RbLuS2 [P63/mmc], on the lattice of RbScS2
functional: SOGGA
minimum optical phonon frequency ω$_{min}$ at the Γ point (imaginary modes negative): 43.85 cm⁻¹

L12 Pd$_{3}$Sn, +0.75% biaxial strain parallel to (111)
functional: DFT-LDA
volume per atom: 15.4 Å3/atom
measured: unstrained Pd3Sn (Pm-3m): volume = 15.61 Å³/atom (diffraction)

rhombohedral indium monotelluride [R3m, No. 160], -4.5% biaxial strain parallel to (0001)
functional: PBEsol on HSE06 bands with spin–orbit coupling
electron mobility averaged over all directions at 300 K: 230.7 cm²/Vs
directionally averaged electron mobility in the plane of the applied strain at T = 300 K: 196.5 cm²/Vs
electron mobility μ$_{⊥}$ (perpendicular to the strained plane, T = 300 K): 299.0 cm²/Vs
hole mobility μ$_{h}$ at 300 K (averaged over directions): 146.0 cm²/Vs
average hole drift mobility in the plane of strain at 300 K: 56.41 cm²/Vs
hole mobility μ$_{h}$ normal to the plane of strain at 300 K: 325.2 cm²/Vs
measured: InTe (I4/mcm): hole mobility = 21 cm²/(V s) (polycrystal, 6.8e+19 carriers per cm³, 295 K, Hall mobility, Hall effect and resistivity)

ZnSnSe3 [R-3]
functional: DFT (PBEsol)
Voigt–Reuss–Hill shear modulus: 14.09 GPa
E$_{VRH}$: 36.81 GPa
C$_{11}$: 107.9 GPa
C$_{12}$: 41.80 GPa
C$_{13}$: 13.45 GPa

BaSrTi2N4 [I-4]
functional: PET-OMat-S (machine-learned potential)
ΔE$_{f}$: -1.29 eV/atom

orthorhombic platinum silicide, +1.5% biaxial strain parallel to (100)
functional: r2SCAN meta-GGA
volume per atom: 15.3 Å3/atom
measured: unstrained PtSi (Pnma): volume = 14.79 Å³/atom (diffraction)

tetragonal Zr$_{5}$Ru$_{3}$ [P4/mmm, No. 123], -2.25% uniaxial deformation along [110]
functional: HSE06 hybrid DFT
theoretical energy gap: 0.00 eV

tetragonal RuAu [P4/nmm, No. 129], using the NiAu cell parameters
functional: WC
theoretical energy gap: 0.00 eV

orthorhombic Fe$_{2}$BiSbO$_{8}$ [Immm, No. 71], +1.6% uniaxial deformation along [100]
functional: BLYP
remark: doubtful
theoretical energy gap: 0.00 eV

Ge6SiC [P3m1], -1.5% biaxial strain in the (0001) plane
functional: HISS
volume per atom: 18.8 Å3/atom

CsSiS3 [P-1], -1.5% uniaxial strain along [100]
functional: HSE06 hybrid DFT
theoretical minimum direct energy gap: 3.442 eV

rhombohedral LaOH [R$\bar{3}$m, No. 166]
functional: MACE-MPA-0 (machine-learned potential)
volume per atom: 15.7 Å3/atom

orthorhombic Sr$_{4}$SeTe$_{2}$S [Cmmm, No. 65]
functional: HISS+SOC
volume per atom: 33.4 Å3/atom

tetragonal Y$_{2}$ZrAs$_{3}$ [I4/mmm, No. 139]
functional: PET-OMAD-S (machine-learned potential)
C$_{44}$: 35.24 GPa
ν$_{H}$: 0.258
polycrystalline longitudinal elastic wave velocity v$_{l}$: 5.166 km/s
polycrystalline shear wave velocity: 2.950 km/s
Debye characteristic temperature from elastic data: 347.8 K

monoclinic scandium tantalate [P2/c, No. 13], using the ScBiO$_{4}$ cell parameters
functional: DFT (PBEsol)
theoretical energy gap: 3.63 eV

In2SnTe [I-42d]
functional: DFT (PBEsol)
C$_{44}$: 20.62 GPa
ν$_{H}$: 0.310
polycrystalline longitudinal elastic wave velocity v$_{l}$: 3.204 km/s
polycrystalline shear wave velocity: 1.681 km/s
Debye characteristic temperature from elastic data: 169.8 K

Na2TeO3 [P321]
functional: r2SCAN meta-GGA
ΔE$_{f}$: -1.56 eV/atom
measured: Na2TeO3 (P21/c): formation enthalpy = -1003 kJ/mol

monoclinic Sn$_{5}$CdSe$_{6}$ [C2/m, No. 12]
functional: r2SCAN meta-GGA
calculated density: 6.105 g/cm³
mean distance to the closest neighbouring atom: 2.900 angstrom
cell length a: 7.331 angstrom
lattice parameter b: 12.63 angstrom
c-axis lattice parameter: 7.356 angstrom
β (conventional cell): 109.5 °

cubic Ca$_{3}$GaO [Pm$\bar{3}$m, No. 221], -0.8% biaxial strain parallel to (001)
functional: r2SCAN+rVV10
D(E) averaged from about 0.2 eV below to about 0.2 eV above E$_{F}$: 0.654 states/eV per atom

rhombohedral Ge$_{3}$Te$_{4}$ [R$\bar{3}$m, No. 166]
functional: DFT-LDA
volume per atom: 26.4 Å3/atom

rhombohedral In$_{3}$Al$_{2}$Sb$_{2}$As$_{3}$ [R3m, No. 160], +2% [1$\bar{1}$00] uniaxial strain, lateral dimensions fixed
functional: r2SCAN meta-GGA
mean distance to the closest neighbouring atom: 2.609 angstrom
shortest Sb–neighbor distance in the first coordination shell: 2.669 angstrom
maximum distance from Sb to its first-shell neighbors: 2.847 angstrom

rhombohedral Al$_{2}$PSb [R3m, No. 160], +2.25% uniaxial deformation along [0001]
functional: HSE06 hybrid DFT
cell length a: 4.091 angstrom
c-axis lattice parameter: 41.40 angstrom
calculated density: 3.432 g/cm³
mean distance to the closest neighbouring atom: 2.483 angstrom
shortest Al–neighbor distance in the first coordination shell: 2.400 angstrom
maximum distance from Al to its first-shell neighbors: 2.695 angstrom

CsCl-type CoSi [Pm-3m]
functional: MS-B86bl
D(E) averaged from about 0.2 eV below to about 0.2 eV above E$_{F}$: 0.549 states/eV per atom
mean magnitude of the group velocity on the Fermi surface: 2.645 10⁵ m/s
spin polarization near the Fermi level: -65.42 %
maximum atom-resolved spin moment: 0.908 μ_B

B1 barium oxide
functional: GW (G₀W₀@LDA)
theoretical minimum direct energy gap: 3.382 eV
measured: smallest direct gap = 3.98 eV (NaCl type, single crystal, 2 K, direct gap at X point)

monoclinic AgAuS$_{2}$ [C2/m, No. 12], -1% uniaxial deformation along [100]
functional: HSE06+D3(BJ)
remark: doubtful
theoretical minimum direct energy gap: 1.673 eV

TaAs [I41md]
functional: HISS
theoretical energy gap: 0.00 eV

rhombohedral NaScIn$_{2}$Cl$_{6}$ [R3, No. 146]
functional: r2SCAN+SOC
remark: doubtful
electron effective mass: 3.20 m0

trigonal nickel perrhenate [P$\bar{3}$m1, No. 164], (0001) plane strained biaxially by +3%, remaining dimensions unchanged
functional: PBEsol+DMFT
theoretical energy gap: 3.60 eV

cubic Zr$_{3}$ZnN [Pm$\bar{3}$m, No. 221]
functional: r2SCAN meta-GGA
calculated density: 6.725 g/cm³
mean distance to the closest neighbouring atom: 2.401 angstrom
cell length a: 4.434 angstrom
average nearest-neighbor distance at the 2-coordinate Zr site: 2.217 angstrom

wurtz-stannite Ag$_{2}$ZnSiS$_{4}$
functional: PET-OMat-S (machine-learned potential)
Voigt–Reuss–Hill shear modulus: 20.63 GPa
E$_{VRH}$: 55.47 GPa
ν$_{H}$: 0.344
polycrystalline longitudinal elastic wave velocity v$_{l}$: 4.514 km/s
polycrystalline shear wave velocity: 2.200 km/s
Debye characteristic temperature from elastic data: 265.5 K

monoclinic TaNO [C2/m, No. 12], -1.6% biaxial strain parallel to (001)
functional: r2SCAN meta-GGA
remark: without LO-TO splitting
maximum zone-center phonon frequency (no LO-TO splitting): 1002 cm⁻¹
measured: unstrained TaNO (P21/c): highest zone-centre phonon = 835 cm⁻¹ (powder, Raman at ambient conditions)

RuPtNiAl3 [P4mm]
functional: SevenNet-l3i5 (machine-learned potential)
ΔE$_{f}$: -0.82 eV/atom